crystal & symmetry & system & measured & theory & calculated smallest direct gap [eV] \\
\hline
ordered Mg$_{0.75}$Zn$_{0.25}$O & Pm$\bar{3}$m & - & - & PBE0@PBE & 5.858 \\
CdMg$_{2}$S$_{3}$ & I$\bar{4}$m2 & - & - & LAK & 3.449 \\
ordered In$_{0.5}$Al$_{0.5}$P & P$\bar{4}$m2 & -3.6% uniaxial deformation along [100], cell otherwise fixed & In0.5Al0.5P (alloy, F-43m): smallest direct gap 2.69 eV (film, 5 K) & GW (G0W0@LDA) & 2.229 \\
antiperovskite Ca$_{3}$NSb & - & - & - & PBE+D4 & 0.338 \\